First-principles data

r2SCAN meta-GGA predicts that the Si 2p core level of MnP-type palladium monosilicide (Pnma, No. 62) (reference: silicon, in space group 227) has a BE relative to E<sub>F</sub> of 99.74 eV, a core-level shift of 0.95 eV, an initial-state contribution to the core-level shift of 1.49 eV and a screening correction to the initial-state core-level shift of -0.54 eV. r2SCAN+U gives Bi2FeTiO6 (P1) a spontaneous polarization of 107 μC cm⁻² and a switching energy barrier ΔE (upper limit) of 60.9 meV per atom. r2SCAN meta-GGA gives rhombohedral InS (indium monosulfide) (R3m, No. 160) a n<sub>o</sub> of 2.541 and a refractive index for light polarized along the c axis of 2.417. r2SCAN meta-GGA gives TaCoGe (F-43m) (remark: without LO-TO splitting) a highest optical phonon frequency at Γ of 284 cm⁻¹. r2SCAN + SOC gives electrons in GaGeO3 (P-31m) a Seebeck coefficient (1e+18 cm⁻³ doping, 900 K) of -484 μV K⁻¹, a Seebeck coefficient (1e+19 cm⁻³ doping, 900 K) of -289 μV K⁻¹ and a Seebeck coefficient (1e+20 cm⁻³ doping, 900 K) of -119 μV K⁻¹. r2SCAN+rVV10 predicts that rhombohedral Ge<sub>2</sub>Se<sub>3</sub> (R-3m, No. 166) (at 300 K) (remark: metallic, and in good metals electrons carry most of the heat; the lattice part leaves out scattering by electrons, so may be too high) has a lattice thermal conductivity of 2.9 W m-1 K-1, a phonon thermal conductivity of the isotopically pure crystal of 2.9 W m-1 K-1, a phonon thermal conductivity κ<sub>ph</sub> in grains of size 100 nm of 2.3 W m-1 K-1, a lattice component of thermal diffusivity of 1.6 mm²/s, a constant-volume heat capacity of 1.80 MJ/(m³ K) and a mode-heat-capacity-weighted average anharmonic linewidth as a percentage of frequency of 2.5. r2SCAN + SOC gives hole carriers in rhombohedral PtZnO<sub>3</sub> (R-3, No. 148) a Seebeck coefficient (1e+18 cm⁻³ doping, 300 K) of 734 μV K⁻¹, a Seebeck coefficient (1e+19 cm⁻³ doping, 300 K) of 536 μV K⁻¹, a Seebeck coefficient (1e+20 cm⁻³ doping, 300 K) of 339 μV K⁻¹ and a Seebeck coefficient (1e+21 cm⁻³ doping, 300 K) of 156 μV K⁻¹. r2SCAN meta-GGA predicts that tetragonal PTO (at 300 K) has a lattice thermal conductivity (κ<sub>l</sub>) along [100] of 6.7 W m-1 K-1, a lattice thermal conductivity along the b axis of 6.7 W m-1 K-1 and a κ<sub>L</sub> along c of 3.7 W m-1 K-1. As measured, it has a thermal conductivity of 2 W/(m K) (single crystal) and a thermal conductivity of 5.03 W/(m K) (300 K). r2SCAN+U and HSE06 gives Sr2CrZrO6 (I4/m) a strongest IR peak position of 179 cm⁻¹, an integrated intensity of the strongest infrared absorption band of 4844 km/mol, a summed IR intensity ΣI_IR of 16427 km/mol and a frequency of the highest polar LO mode of 788 cm⁻¹. r2SCAN meta-GGA predicts that O3-NaRhO2 (R-3m) has an energy above the hull (EAH) of 0.0 meV per atom, an energy of cohesion of 4.40 eV per atom and a density ρ of 6.11 g/cm³. r2SCAN+rVV10 gives tetragonal SnCd<sub>2</sub>GeAs<sub>4</sub> (I-4, No. 82) a √⟨u²⟩ per Cartesian component for Cd at 0 K of 0.047 angstrom, a √⟨u²⟩ per Cartesian component for Sn at 0 K of 0.039 angstrom, a √⟨u²⟩ per Cartesian component for Ge at 0 K of 0.042 angstrom and a √⟨u²⟩ per Cartesian component for As at 0 K of 0.043 angstrom. r2SCAN meta-GGA predicts that β-digallium triselenide (Cc, No. 9) (remark: signs depend on the cell's orientation) has a second-order nonlinear coefficient d<sub>33</sub> of 78.1 pm/V, a second-order nonlinear coefficient d<sub>12</sub> of 40.3 pm/V, a second-order nonlinear coefficient d<sub>11</sub> of -36.4 pm/V, a second-order nonlinear coefficient d<sub>32</sub> of -29.0 pm/V, a second-order nonlinear coefficient d<sub>31</sub> of -22.7 pm/V and a second-order nonlinear coefficient d<sub>13</sub> of 2.42 pm/V.